spinel Rh2LiO4 | r2SCAN | modulus of rigidity (G): 21 GPa | Young's modulus of elasticity: 59 GPa
Cs2AgCeI6 (Fm-3m) | r²SCAN+U | mean atomic volume: 46.4 Å3/atom
AlCuCs2F6 (No. 225) | r2SCAN | ΔEf: -2.97 eV atom⁻¹
12R-Mn3CeBa4O12 | r²SCAN+U | mean atomic volume: 14.0 Å3/atom; vs experimental value: volume = 13.88 Å³/atom (diffraction)